Simulation summary

When BaCd2Sb2 (space group No. 69) is calculated with optB88-vdW, the volume is 31.4 Å³ per atom.
When CaWO4 (space group No. 88) (uniaxial strain ε = -2% along [001]) is calculated with r²SCAN+D3(BJ), the mean electronic relative permittivity is 3.641, the long-wavelength refractive index (mean over directions) is 1.908 and the birefringence (extraordinary less ordinary index) is 0.008. In the lab, unstrained CaWO4 (I41/a) shows an electronic permittivity of 3.5 (single crystal, along c) and a refractive index of 1.92 (at 430 nm). In the lab, unstrained CaWO4 (scheelite, I41/a) shows a size of the birefringence of 0.016 (at 589 nm, natural).
We ran LDA on LuNi (space group No. 221) and found that its density of states within about 0.2 eV of the Fermi level is 0.603 states/eV per atom and its mean Fermi velocity is 6.699 10⁵ m/s.
We ran B3LYP+SOC on Ca2Ta2O7 (space group No. 227) (uniaxial strain ε = -4.5% along [111]) and found that its volume is 12.8 Å³ per atom. When unstrained Ca2Ta2O7 (Fd-3m) is measured, the volume is 12.67 Å³/atom (diffraction).
We ran r2SCAN on In3GaSbAs3 (space group R3m) and found that its volume is 28.6 Å³ per atom.
When Cd5ZnS4Se2 (space group No. 156) is calculated with PET-OMAD-S+D3(BJ) (machine-learned potential), the shear modulus (Hill average) is 15.82 GPa, the Young's modulus (Hill average) is 43.78 GPa, the elastic constant C11 is 81.08 GPa, the elastic constant C12 is 52.63 GPa, the elastic constant C13 is 47.94 GPa and the elastic constant C33 is 107.4 GPa.
When NbTaMo4 (space group Cmm2) is calculated with SevenNet-l3i5 (machine-learned potential), the formation energy is -0.10 eV per atom.
When K4Ta3NbO12 (space group No. 229) is calculated with vdW-DF2, the volume is 13.6 Å³ per atom.